DFT results

| Formula | Symmetry | Case | Method | Remark | Result | expt. |
|---|---|---|---|---|---|---|
| pyrite-type palladium diantimonide | - | - | r2SCAN | doubtful | density of states within about 0.4 eV of the Fermi level 0.250 states/eV per atom | - |
| ordered Ta0.5Nb0.5MoCo4 | P3m1, no. 156 | -1% axial strain in the [1-100] direction | r2SCAN | - | density of states within about 0.4 eV of the Fermi level 1.111 states/eV per atom; spin polarisation near the Fermi level -28.07 %; largest spin moment on one atom 1.852 μB | - |
| Te3 Tl5 | I4/mcm, no. 140 | +2% equibiaxial strain in (100), other strain components zero | rev-vdW-DF2 | - | density of states within about 0.4 eV of the Fermi level 0.348 states/eV per atom | - |
| Co2 Ni2 Ru1 Si10 | R-3m, no. 166 | - | PBE | - | density of states within about 0.4 eV of the Fermi level 0.272 states/eV per atom | - |
| Hf3 S2 Se8 Ta2 | Cm, no. 8 | +2% biaxial strain parallel to (010) | PBE | - | density of states within about 0.4 eV of the Fermi level 0.318 states/eV per atom | - |
| Fe4 O9 Ta2 | P-3c1, no. 165 | - | r2SCAN | - | density of states within about 0.4 eV of the Fermi level 0.415 states/eV per atom; spin polarisation near the Fermi level -100 %; largest spin moment on one atom 3.682 μB | - |
| Li4 Ni1 O8 Ru3 | R-3m, no. 166 | - | LDA | - | density of states within about 0.4 eV of the Fermi level 0.559 states/eV per atom; spin polarisation near the Fermi level -29.18 %; largest spin moment on one atom 1.473 μB | - |
| Sr3CuFe2O6 | P4/mmm | +1.6% biaxial strain in the (001) plane | PBEsol | - | density of states within about 0.4 eV of the Fermi level 0.408 states/eV per atom; spin polarisation near the Fermi level -60.96 %; largest spin moment on one atom 2.737 μB; mean in-plane stress, positive in tension 3.427 GPa | - |
| C3 Cr2 Nb2 Si1 | P3m1, no. 156 | - | LDA | - | density of states within about 0.4 eV of the Fermi level 0.735 states/eV per atom; spin polarisation near the Fermi level 14.12 %; largest spin moment on one atom 1.101 μB | - |
| Bi1 C2 Ta1 | P3m1, no. 156 | - | PBE+D3(BJ) | - | density of states within about 0.4 eV of the Fermi level 0.334 states/eV per atom | - |
| Bi5SbAs6 | Cm | - | PBEsol | - | density of states within about 0.4 eV of the Fermi level 0.187 states/eV per atom | - |
| Mo2 Nb1 S8 W1 | Pmm2, no. 25 | uniaxial strain ∥ [100]: +2.4%, transverse dimensions constant | rev-vdW-DF2 | - | density of states within about 0.4 eV of the Fermi level 0.297 states/eV per atom; energy relative to the unstrained cell 6.205 meV/atom; uniaxial stress, positive in tension 4.740 GPa | - |
| Al1 Mn7 Sc4 | P-3m1, no. 164 | uniaxial strain ∥ [11-20]: -3%, transverse dimensions constant | LDA | - | density of states within about 0.4 eV of the Fermi level 1.084 states/eV per atom | - |
| In5 Ni6 Pd1 | Imm2, no. 44 | +1% biaxial strain parallel to (001) | PBEsol | - | density of states within about 0.4 eV of the Fermi level 0.615 states/eV per atom; energy relative to the unstrained cell 1.951 meV/atom; mean in-plane stress, positive in tension 1.973 GPa | - |
| FeVO4 | Immm | - | PBE | - | density of states within about 0.4 eV of the Fermi level 0.705 states/eV per atom; spin polarisation near the Fermi level 1.68 %; largest spin moment on one atom 1.615 μB | FeVO4 (P-1): ordered moment = 4.51 μB (for Fe, the largest of three sites, along the ellipse's major axis, at 2 K, by neutron diffraction) |
| Al4 In2 N5 Sb1 | P3m1, no. 156 | at 3 gigapascals | PBE | - | density of states within about 0.4 eV of the Fermi level 0.111 states/eV per atom | - |